Calculations on B20-type manganese monogermanide with GGA-PBEsol yield a unit-cell edge length a of 4.680 Å, a D_calc of 8.266 g cm⁻³, an average nearest-neighbour interatomic distance of 2.385 Å and an avg. distance from Ge to its 13 NNs of 2.689 Å. As measured, it has a = 4.769 Å (B20 cubic, 10 K, neutron powder diffraction).